Calculated properties

rhombohedral CrBr3 (chromium bromide) (space group #148), 2D slab, layer count 2 by HSEsol -> calculated band gap 2.90 eV; vs lab value: bulk CrBr3 (R-3): optical gap = 1.68 eV (4.2 K, optical absorption)
trigonal Cu2InScO4 (copper indium scandium oxide) (space group #164), (11-20) slab, d_slab = 8.1 Å by HSE06 -> calculated band gap 1.72 eV
monoclinic Hf2Nb4C5 (hafnium niobium carbide) (space group #5) by PBE -> calculated band gap 0.00 eV
orthorhombic Al3As2P (space group #36) by PBE -> calculated band gap 1.81 eV
wurtzite GaP(10-10) slab, d_slab = 6.6 Å by PBE -> calculated band gap 1.52 eV; vs lab value: GaP (P63mc): band gap = 2.19 eV (nanostructure, film, 10 K, photoluminescence excitation)
2H-WS2 (space group P63/mmc) by r²SCAN+rVV10 -> calculated band gap 1.09 eV; vs lab value: band gap = 1.35 eV (indirect)
AuCuSn2 (space group P-3m1) by LDA -> calculated band gap 0.00 eV
tetragonal BaSnF4 (barium tin fluoride) (space group #129), 2D slab, 1-layer slab by PBE+D3(BJ) -> calculated band gap 4.15 eV
Te, film with its surfaces parallel to the (0001) planes, roughly 14 angstroms thick by PBEsol -> calculated band gap 0.00 eV
α-cristobalite O2Si(001) slab (space group #96), d_slab = 8.8 Å by HSE06 -> calculated band gap 5.31 eV; vs lab value: bulk O2Si (phase not stated): band gap = 9.0 eV (300 K)
TiZrN2 (space group P4/mmm), (110) surface, 8.8 Å film by optB88-vdW -> calculated band gap 0.00 eV
SnSSe (space group Pm), sheet, 2 layers by HSE06@PBE -> calculated band gap 1.47 eV; vs lab value: SnSSe (alloy, P-3m1): band gap = 1.59 eV (nanostructure, diffuse reflectance)
β-HgS (space group F-43m), (110) surface, 10.4 Å film by PBE -> calculated band gap 0.54 eV; vs lab value: HgS (F-43m): optical gap = 0.54 eV (film, absorption edge from transmission and reflection)
monoclinic AlGa2InO8Zn2 (space group #12) by PBE0 -> calculated band gap 4.70 eV
orthorhombic WMoSi4 (tungsten molybdenum silicide) (space group #65), (100) slab, d_slab = 9.0 Å by PBE -> calculated band gap 0.00 eV
tetragonal Hf3ZrO8 (hafnium zirconium oxide) (space group #121) by r2SCAN -> calculated band gap 5.00 eV
HfZr2N3 (space group P-3m1), (10-10) surface, 8.4 Å film by r2SCAN -> calculated band gap 0.00 eV
monoclinic PdSeTe (space group #12) by RPBE -> calculated band gap 0.00 eV
monoclinic SSeZr (space group #12), 2D slab, 1-layer slab by r²SCAN+D3(BJ) -> calculated band gap 1.10 eV; vs lab value: bulk SSeZr (alloy, P-3m1): band gap = 1.32 eV (optical absorption)
orthorhombic RuSe2 (ruthenium selenide) (space group #58), (100) slab, d_slab = 4.9 Å by PBE -> calculated band gap 0.00 eV; vs lab value: bulk RuSe2 (Pa-3): band gap = 0.9 eV
GaAlNP (space group P3m1), (11-20) surface, 5.2 Å film by LDA -> calculated band gap 1.19 eV
orthorhombic BrSSb (space group #62) by r²SCAN+D3(BJ) -> calculated band gap 1.91 eV; vs lab value: band gap = 2.2 eV (single crystal, photoconductivity spectrum)
hexagonal intermetallic LaY(10-10) slab (space group #194), d_slab = 9.6 Å by r2SCAN -> calculated band gap 0.00 eV; vs lab value: bulk LaY (phase not stated): band gap = 0 eV (a metal, no gap)
trigonal InGaAlAs3 (indium gallium aluminum arsenide) (space group #156), (11-20) slab, d_slab = 6.2 Å by LDA -> calculated band gap 0.46 eV